hexagonal Hf₃Co₂Li₃ in P6̄2m was studied in AM05, where its density of states within about 0.2 eV of the Fermi level equals 0.787 states/eV per atom.
Within r2SCAN+rVV10, monoclinic MnAlB in C2/m (+3.6% (001) biaxial strain, out-of-plane dimension fixed) (remark: doubtful: the gap is so narrow that the bands may be crossed or inverted) is found to have a calculated band gap of 0.10 eV.
Within r²SCAN, NbGe7C8 in P3m1 is found to have a formation energy of 0.32 eV/atom.
Within DFT-LDA, PbB2ZrO6 in R-3 (at 8 GPa) is found to have a volume of 11.2 Å³/atom.
Within GGA-PBEsol, tetragonal BaCu₂P₂ in I4/mmm is found to have a volume of 18.4 Å³/atom.
Within PBEsol+DMFT, NbW6Al in P4/mmm (+2.4% biaxial strain in the (001) plane) is found to have a largest lasting moment of a d shell in the paramagnet of 0.000 μB, a largest instantaneous moment of a d shell of 1.694 μB and a mass enhancement of the quasiparticles of 1.007.
beta-NbPt₃ was studied in r²SCAN, where its shortest distance from Nb to its first shell of neighbours equals 2.732 Å and its longest distance from Nb to its first shell of neighbours equals 2.860 Å.
Within r²SCAN, triclinic Mn₅FePt₂Ni₈ in P1̄ (-1% biaxial strain parallel to (001)) (remark: doubtful) is found to have an energy relative to the unstrained cell of 2.561 meV/atom and a mean in-plane stress, positive in tension of -3.365 GPa.
Within r²SCAN, trigonal Ba₂MnO₃ in P3̄m1 is found to have a formation energy of -2.32 eV/atom.
Within r²SCAN, Y2TaCo2 in Immm (+3% biaxial strain in the (001) plane, other dimensions held) is found to have a density of states within about 0.2 eV of the Fermi level of 0.900 states/eV per atom, an energy relative to the unstrained cell of 27.35 meV/atom and a mean in-plane stress, positive in tension of 7.006 GPa.
Measurements on C6H5ClN2 (P-1) find a volume of 12.61 Å³/atom (123 K, diffraction). Within HSE06+D3, triclinic C₆H₅ClN₂ in P1̄ is found to have a volume of 11.7 Å³/atom.
monoclinic Ag₃In₂ in C2/m was studied in WC (remark: doubtful: it includes the strain energy of another functional's geometry), where its formation energy equals 0.05 eV/atom.